First-principles data

hexagonal TiPdGe in #189 by DFT-r2SCAN => interband ε2 (3 eV) 13, interband ε2 (5 eV) 8.7
γ-indium(III) selenide by r2SCAN+rVV10 => bulk modulus 28 GPa [expt.: bulk modulus = 28.2 GPa (powder, synchrotron X-ray diffraction to 3 GPa)]
orthorhombic Nb₂CoPt₅ in #38 by DFT-r2SCAN => states at the Fermi level 0.38 per eV per atom
double perovskite Dy₂NiMnO₆ by r2SCAN+U => hole mass (at 5° from the normal to the ab plane) 1.5 m_e, hole mass (along b) 2.7 m_e, hole mass (at 5° from a) 3.3 m_e
tetragonal BaCaMg₂Ni in #123 by DFT-r2SCAN => theoretical band gap 0.0 eV
hexagonal Pu(BF₄)₃ in #176 by DFT-r2SCAN => net moment 0.3 μB per atom
tetragonal YRhAu₂ in #119 by DFT-r2SCAN => states at the Fermi level per eV per atom of its element (Y 4d) 0.39, states at the Fermi level per eV per atom of its element (Rh 4d) 0.51, states at the Fermi level per eV per atom of its element (Au 5d) 0.052
monoclinic BaAg₃Sb₂ in #12 by r2SCAN+rVV10 => absorption of a small sphere in water (400 to 700 nm) 12 μm²/μm³, absorption of a small sphere in water (700 to 1350 nm) 4.7 μm²/μm³
MgIrZnSi in P-6m2 by DFT-r2SCAN => quadrupole coupling size (Zn) 2.92 MHz, highest NQR line (Zn) 0.876 MHz
Sr3Cr2O8 in C2 by r2SCAN+U => magnetisation 0.13 T [expt.: Sr3Cr2O8 (monoclinic, orbitally ordered, C2/c): saturation moment per atom = 0.1515 μB (single crystal, in a saturating field, 1.5 K, pulsed high-field magnetisation)]
orthorhombic BaLaPd₂Sn₄ in #38 by DFT-r2SCAN => permittivity at 633 nm (ε1) 0.87, permittivity at 633 nm (ε2) 14
monoclinic Ca₂MgMoO₆ in #12 by DFT-r2SCAN => quadrupole coupling size (Mg) 2.09 MHz, highest NQR line (Mg) 0.561 MHz, field gradient Vzz (Mo) 1.86 ×10²¹ V/m², field gradient's asymmetry (Mo) 0.90, quadrupole coupling size (Mo) 0.990 MHz, highest NQR line (Mo) 0.266 MHz
Ti4Ir3Pd in Pmma by DFT-r2SCAN => mean Bader basin volume (Ti) 9.3 Å³, mean Bader basin volume (Ir) 21.6 Å³, mean Bader basin volume (Pd) 18.4 Å³
tetragonal YRhPd₂B in #123 by DFT-r2SCAN => mean Bader charge (Y) 1.83 e, mean Bader charge (Rh) -0.66 e, mean Bader charge (Pd) -0.57 e, mean Bader charge (B) -0.03 e
rhombohedral Mg₂Cu₃Al₂ in #166 by DFT-r2SCAN => wavelength (dip in reflectance) 640 nm, reflectance (dip in reflectance) 38 %
orthorhombic HfPd₅ in #65 by DFT-r2SCAN => permittivity at 633 nm (ε1) 7.7, permittivity at 633 nm (ε2) 22